DFT results

* Hg3SSeTe in Cc: LDA mean atomic volume 28.7 A^3/atom
* CdCrF6In in P312: HSE06 elastic modulus C33 27.67 GPa, elastic modulus C44 7.68 GPa, largest single-site spin moment (m_max) 2.591 μB, isotropic Poisson ratio (VRH) 0.358, longitudinal wave velocity of the polycrystalline aggregate 3.301 km/s, transverse sound velocity vt of the polycrystalline aggregate 1.552 km/s
* CuC2N2Se2 in P-1, on the lattice of CuC2N2S2: PBEsol net spin moment 0.14 μ_B/atom
* ordered OsSi0.75Ge0.25 in R3, using the V4Si3Ge cell parameters: HSE06 lowest optical phonon frequency at Γ (imaginary shown as negative) 133.0 cm-1
* GePdSe4 in P2/m: r2SCAN+D3(BJ) mean atomic volume 22.4 A^3/atom
* AgAsMgO4 in Cmcm: r2SCAN+D3(BJ)-ATM formation energy per atom -1.66 eV per atom
* Ba2MgSbO6 in Fm-3m: r2SCAN (remark: doubtful) room-temperature resistivity 50.6 μΩ·cm
* ordered Sr0.5Ca0.5BiO3 in R3: PBEsol total (electronic + ionic) dielectric constant 20.2
* cubic Laves phase Cr2Nb, (001)-plane biaxial strain: +1%: HISS theoretical Eg 0.00 eV
* Cd3S2Se in Immm: LDA mean atomic volume 20.1 A^3/atom
* Al4GaInN3P3 in Cm, +1.5% uniaxial strain parallel to [100]: r2SCAN lowest optical phonon frequency at Γ (imaginary shown as negative) 97.33 cm-1
* Cd3Cl3Sb in Pm: MACE-MPA-0 (machine-learned potential) mean atomic volume 37.8 A^3/atom
* ISbSr2 in R-3m: r2SCAN formation energy per atom -1.64 eV per atom
* CuTi4 in I4/m: SOGGA mean atomic volume 15.4 A^3/atom
* Ag3CaGa in I4mm: PBEsol+U DOS within ~0.2 eV of EF 0.426 states/eV per atom
* Li3S3Sc2Te3Y in P31m: r2SCAN relative permittivity εr (electronic contribution, averaged over directions) 6.419, n∞ (orientational average) 2.534
* HgLiNbPt in F-43m: PBEsol hole effective mass mh* harmonically averaged over directions 0.278 m_e, VRH shear modulus G 55.49 GPa, Young's modulus (Voigt–Reuss–Hill average) 149.5 GPa, elastic modulus C11 195.9 GPa, elastic modulus C12 146.4 GPa
* H2P2ZrO6 in P-3: HSE06+D3 (remark: doubtful) mean atomic volume 12.9 A^3/atom [experiment: H2P2ZrO6 (P-3m1): volume 12.89 Å³/atom (diffraction)]
* AgGaNi2 in I4/mmm: r2SCAN DOS within ~0.2 eV of EF 0.349 states/eV per atom, avg. Fermi velocity vF 6.891 10⁵ m/s
* Bi2Ca2SSr2 in I4/mmm, -3% uniaxial strain parallel to [001]: evGW0@r2SCAN theoretical direct band gap 1.359 eV
* CaSnP2O8 in C2/m: PBEsol theoretical direct band gap 3.634 eV
* AlGaS4Sr in P4/nbm: PBEsol elastic modulus C13 18.35 GPa, elastic modulus C33 115.9 GPa, elastic modulus C44 21.47 GPa, isotropic Poisson ratio (VRH) 0.245, longitudinal wave velocity of the polycrystalline aggregate 4.665 km/s, transverse sound velocity vt of the polycrystalline aggregate 2.712 km/s
* LuMgNO in P4/mmm, (110)-plane biaxial strain: +1%: r2SCAN lattice strain Δd/d0 of the (110) planes -0.511 %
* B8HfV3 in P6/mmm: PBEsol K0 288 GPa
* HgO in P3221: rVV10 (remark: without LO-TO splitting) highest optical phonon frequency at Γ 510 cm-1
* CaCo2Si2 in I4/mmm, +2.4% biaxial strain in (001), no Poisson relaxation: LDA DOS within ~0.2 eV of EF 0.577 states/eV per atom, strain energy Es 16.57 meV atom⁻¹, mean in-plane stress (negative in compression) 7.091 GPa
* KNO2 (potassium nitrite) in Cm: HSE06 formation energy per atom -0.93 eV per atom [experiment: formation enthalpy -370.2 kJ/mol (monoclinic, 298 K)]
* Fe4PdV in F-43m: r2SCAN (remark: doubtful) theoretical density 8.154 g/cc, mean NN distance 2.521 Å, a 6.769 Å, average nearest-neighbor distance at the 16-coordinate V site 2.836 Å
* SrPbHgO2ICl in Cm: HISS+SOC theoretical direct band gap 3.647 eV
* MoTa in Amm2: r2SCAN theoretical Eg 0.00 eV
* As2BaMg2O8 in R-3, at 3 gigapascals: PBEsol total (electronic + ionic) dielectric constant 9.7
* GdAgGa2Al in I-4m2: PET-OMat-S (machine-learned potential) formation energy per atom -0.45 eV per atom